First-principles data

We ran PBEsol on AlW2C (space group P63/mmc) (-2.25% (10-10) biaxial strain, out-of-plane dimension fixed) (remark: without LO-TO splitting) and found that its highest zone-center phonon is 746 cm-1.
We ran PET-OMAD-S (machine-learned potential) on Ru5W (space group P-62m) and found that its shear modulus (Hill average) is 156.9 GPa, its Young's modulus (Hill average) is 404.6 GPa, its elastic constant C11 is 524.9 GPa, its elastic constant C12 is 215.8 GPa, its elastic constant C13 is 202.5 GPa and its elastic constant C33 is 592.0 GPa.
When In2B3As3Sb2 (space group Imm2) (at 16 gigapascals) is calculated with HSE06, the theoretical band gap is 0.00 eV.
We ran PBEsol+U on Gd2B (space group R-3m) and found that its volume is 24.6 Å³/atom.
We ran r²SCAN+rVV10 on WTiSe3Te (space group P3m1) and found that its lowest optical phonon at the zone centre (negative if imaginary) is 13.92 cm⁻¹.
When ordered Sn0.125Si0.875 (space group R3) (ε_biax = +4.5% in the (0001) plane) is calculated with HSE06, the theoretical band gap is 0.00 eV.
When Cd6SeTe5 (space group Pmm2) is calculated with r²SCAN0, the theoretical smallest direct gap is 2.288 eV.
We ran r2SCAN on Pd5Co (space group P4/mmm) (remark: not the ground state) and found that its magnetic moment is 0.00 μB/atom.
When Al2CuPt (space group I-4m2) is calculated with EAM (force field), the lowest optical phonon at the zone centre (negative if imaginary) is 133.5 cm⁻¹.
Experimentally, BAs (cubic (zinc blende), F-43m) at ambient pressure has a band gap of 1.82 eV (single crystal, 300 K, UV-visible absorption). We ran HSE06 on w-boron monoarsenide (at 4 gigapascals) and found that its theoretical band gap is 1.79 eV.
We ran r2SCAN on BiRb2CsF6 (space group R3) (ε_biax = -0.5% in the (0001) plane) and found that its volume is 23.3 Å³/atom.
We ran r2SCAN on La2TeSeH2 (space group P-6m2) and found that its volume is 21.5 Å³/atom.